{"formula": "lead metaborate", "sg": "Ama2, no. 40", "xc": "r²SCAN", "mean atomic volume [Å³/atom]": 10.0}
{"formula": "Ag2As3In8Sb4Te3", "sg": "C2, no. 5", "xc": "r²SCAN", "mean atomic volume [Å³/atom]": 32.6}
{"formula": "Mg4Zn2Ni3O9", "sg": "Fm-3m", "xc": "HSE", "mean atomic volume [Å³/atom]": 9.3}
{"formula": "Ag2KO4V", "sg": "I4/mcm, no. 140", "xc": "r²SCAN+rVV10", "mean atomic volume [Å³/atom]": 17.1}
{"formula": "Cs2InRhSe2Te2", "sg": "P-3m1, no. 164", "xc": "r²SCAN+rVV10", "mean atomic volume [Å³/atom]": 30.3}
{"formula": "CdLa2P4", "sg": "P21, no. 4", "xc": "r²SCAN", "mean atomic volume [Å³/atom]": 23.8}
{"formula": "Ba2O22Ti13", "sg": "Cc, no. 9", "xc": "r²SCAN+U", "mean atomic volume [Å³/atom]": 11.6, "experimental value": "Ba2O22Ti13 (Cmce): volume = 11.20 Å³/atom (diffraction)"}
{"formula": "BeCs2S4Ti", "sg": "Fddd, no. 70", "xc": "r²SCAN", "mean atomic volume [Å³/atom]": 30.2}
{"formula": "Al4ILiSb4", "sg": "Pmn21, no. 31", "xc": "r²SCAN+rVV10", "mean atomic volume [Å³/atom]": 29.7}
{"formula": "AuBaSb", "sg": "P63/mmc, no. 194", "xc": "r²SCAN+rVV10", "mean atomic volume [Å³/atom]": 30.6, "experimental value": "volume = 30.23 Å³/atom (diffraction)"}
{"formula": "AlBi7O28Si8", "sg": "P1, no. 1", "xc": "B3LYP", "mean atomic volume [Å³/atom]": 13.7}
{"formula": "cesium tetrachlorogallate", "sg": "Pnma, no. 62", "xc": "r²SCAN+rVV10", "mean atomic volume [Å³/atom]": 31.4, "experimental value": "volume = 31.91 Å³/atom (diffraction)"}
{"formula": "CaLi4O12W3", "sg": "P2/c, no. 13", "xc": "r²SCAN", "mean atomic volume [Å³/atom]": 11.0}
{"formula": "GaIn3Sb4", "sg": "P-43m, no. 215", "xc": "r²SCAN+rVV10", "mean atomic volume [Å³/atom]": 33.0}
{"formula": "O2Sc2W5", "sg": "I4/mmm, no. 139", "xc": "r²SCAN+rVV10", "mean atomic volume [Å³/atom]": 13.8}
{"formula": "orthorhombic potassium thiocyanate", "xc": "r²SCAN+rVV10", "mean atomic volume [Å³/atom]": 20.2, "experimental value": "volume = 20.93 Å³/atom (diffraction)"}
{"formula": "yttrium thiophosphate", "sg": "I41/acd, no. 142", "xc": "r²SCAN+rVV10", "mean atomic volume [Å³/atom]": 22.5, "experimental value": "volume = 22.47 Å³/atom (diffraction)"}
{"formula": "Nb4SSe", "sg": "P4mm, no. 99", "xc": "r²SCAN+rVV10", "mean atomic volume [Å³/atom]": 18.0}
{"formula": "Cu7O32RuV8", "sg": "C2/m, no. 12", "xc": "r²SCAN+U+rVV10", "mean atomic volume [Å³/atom]": 10.4}
{"formula": "BaO6SiU", "sg": "P42/m, no. 84", "xc": "r²SCAN", "mean atomic volume [Å³/atom]": 16.6}
{"formula": "LiCu2Se2", "sg": "P-421m", "xc": "r²SCAN", "mean atomic volume [Å³/atom]": 17.8}
{"formula": "2H-tungsten disulfide", "xc": "r²SCAN+rVV10", "mean atomic volume [Å³/atom]": 18.1, "experimental value": "volume = 17.68 Å³/atom (diffraction)"}
{"formula": "holmium oxyfluoride", "sg": "Pnma, no. 62", "xc": "r²SCAN", "mean atomic volume [Å³/atom]": 12.0}
{"formula": "Li4O6TeZn", "sg": "Fdd2, no. 43", "xc": "HSE", "mean atomic volume [Å³/atom]": 9.3}